Calculations on SnTe [Pnma, No. 62] with DFT (LDA) yield an incompressibility of 31 GPa. Experiment gives SnTe (NaCl type, Fm-3m) a bulk modulus of 42 GPa (mean cation polyhedral modulus, equals crystal's by symmetry).
With DFT-PBEsol, we obtain for B1 ZnS an incompressibility of 99 GPa. As measured, it has a bulk modulus of 85 GPa (high-pressure phase, extrapolated to zero pressure, diamond-anvil powder XRD).
Calculations on Hf3InN4 [Pm-3m, No. 221] with DFT-PBE yield an incompressibility of 222 GPa.
Calculations on Sc2FeSe4 [Fd-3m, No. 227] with PET-OMat-S (machine-learned potential) yield an incompressibility of 61 GPa.
With PET-OMAD-S (machine-learned potential), we obtain for HfZr3Si4 [Pm] an incompressibility of 137 GPa.
Calculations on A15 Ta3Ge with optB88-vdW yield an incompressibility of 183 GPa.
With DFT (r2SCAN), we obtain for YSc2AlN4 [P2/m] an incompressibility of 202 GPa.
With PBE+D3(BJ), we obtain for CsCl-type CsBr [Pm-3m, No. 221] an incompressibility of 15 GPa. When CsBr (Pm-3m) is measured, the bulk modulus is 15.8 GPa (295 K, average of room-temperature measurements in Landolt-Börnstein).